Compound  Symmetry  Case  Method  Remark  Result  experiment
ordered Mg0.75Zn0.25O  No. 47  uniaxial strain ε = -2% along [100]  WC  -  calculated band gap 3.06 eV  -
TiSi2O6  No. 5  (001) biaxial strain, ε = +0.75%  RPBE  -  hole mass (harmonic mean over directions) 3.040 m_e; energy relative to the unstrained cell 0.344 meV/atom; mean in-plane stress, positive in tension 0.498 GPa  -
tantalum hafnium silicide TaHf7Si8  No. 47  -  MS2  doubtful: it includes the strain energy of another functional's geometry  formation energy -0.34 eV/atom  -
lanthanum bismuth oxide LaBi3O8  No. 8  (100) biaxial strain, ε = +1.5%  HSE06@PBE  -  calculated band gap 1.83 eV  -
ordered GaSb0.75As0.25  No. 215  -  PBE  -  volume 28.4 Å³/atom  -
CdCoVO4  Pmmn  -  PBE+U  -  formation energy -1.78 eV/atom  -
AlHf2C MAX phase  -  -  PBEsol  -  formation energy -0.75 eV/atom  -
sodium chromium oxide Na2Cr6O13  No. 12  -  PBE+U  -  volume 12.0 Å³/atom  -
CrGa4 intermetallic  No. 229  -  r2SCAN  -  density of states within about 0.4 eV of the Fermi level 0.120 states/eV per atom  -
platinum palladium nickel silicide Pt2PdNiSi4  No. 6  uniaxial strain ε = +2% along [001]  PET-OMat-S (machine-learned potential)  -  volume 14.6 Å³/atom  -
wurtzite gallium nitride  No. 186  -  LDA  -  formation energy -0.81 eV/atom  formation enthalpy = -37.7 kcal/mol (standard heat of formation extracted from N2 equilibrium pressure curve, equilibrium N2 pressure)
W3SnS6Se2  Pm  -  r2SCAN+rVV10  -  density of states within about 0.4 eV of the Fermi level 0.166 states/eV per atom  -
Rh2O3(III)-type indium(III) oxide  -  (001) biaxial strain, ε = -1.5%  PBE  -  longest distance from O to its first shell of neighbours 2.346 Å; strain normal to the (001) plane 1.648 %  -
Al3Sb2As  I-4m2  -  PBE  without LO-TO splitting  highest zone-center phonon frequency 341 cm-1  -
GePb2C2  No. 160  -  LDA  -  calculated band gap 0.00 eV  -
hafnium tantalum telluride HfTaTe4  -  2D form, in-plane εxx = εyy = +2%  PET-OMat-S (machine-learned potential)  -  energy relative to the unstrained cell 6.987 meV/atom; mean in-plane stress, positive in tension 1.266 N/m  -
YCo4Ni intermetallic  No. 187  -  PBE  -  formation energy -0.14 eV/atom  -
Sn2Si2Ge3C  No. 8  (100) biaxial strain, ε = +3%  PBEsol  -  density of states within about 0.2 eV of the Fermi level 0.197 states/eV per atom  -
ordered Hf0.2Zr0.8O2  No. 87  -  LDA  -  calculated band gap 3.28 eV  -
Ti2CN  No. 166  strained +4.5% in shear between [0001] and [11-20]  optB88-vdW  -  density of states within about 0.2 eV of the Fermi level 0.339 states/eV per atom; mean Fermi velocity 5.771 10⁵ m/s  -
ordered Hf0.5Zr0.5O2  No. 65  (001) biaxial strain, ε = +1.5%  PBE  -  lowest optical phonon at the zone centre (negative if imaginary) 106.5 cm⁻¹; mean electronic relative permittivity 4.847; long-wavelength refractive index (mean over directions) 2.202  -
ordered HgS0.625Se0.375  No. 156  uniaxial strain ε = +1.6% along [0001]  PBEsol  -  volume 27.0 Å³/atom  -
SiSb  No. 225  -  PBE  -  density of states within about 0.2 eV of the Fermi level 0.440 states/eV per atom; mean Fermi velocity 14.04 10⁵ m/s; energy relative to the P-6m2 structure -340.5 meV/atom  -
B2AsSb  No. 156  ε_biax = -2.4% in the (0001) plane, all other strains zero  PBE  -  mean distance to the nearest neighbour 2.108 Å; shortest distance from As to its first shell of neighbours 2.072 Å; longest distance from As to its first shell of neighbours 2.114 Å  -
FeMnP2Se6  -  2D form, lattice fixed to that of MnFeP2S6  r2SCAN  -  largest spin moment on one atom 4.219 μB  -
cadmium lead telluride CdPb2Te3  No. 5  -  AM05  -  hole mass (harmonic mean over directions) 0.276 m_e  -
CdSnGe2O7  C2  -  LDA  -  volume 12.7 Å³/atom  -
Ba3LaPb2 intermetallic  No. 71  -  RPBE  -  density of states within about 0.2 eV of the Fermi level 0.978 states/eV per atom  -
Be2RbBO3F2  No. 155  -  HSE06@PBE  -  calculated smallest direct gap 7.907 eV  optical gap = 8.18 eV (UV absorption edge)
ordered Hf0.5Zr0.5C  No. 166  -  PET-MAD-S 1.6 (machine-learned potential)  -  volume 12.8 Å³/atom  -
GaP (gallium phosphide)  No. 186  lattice fixed to that of GaAs  PBE  -  calculated band gap 0.58 eV  GaP (wurtzite, P63mc): band gap = 2.13 eV (nanostructure, 4 K)
scandium cobalt silicide Sc3Co2Si3  No. 63  at 5 gigapascals  PBEsol  -  longest distance from Si to its first shell of neighbours 2.970 Å; change in volume -3.337 %  -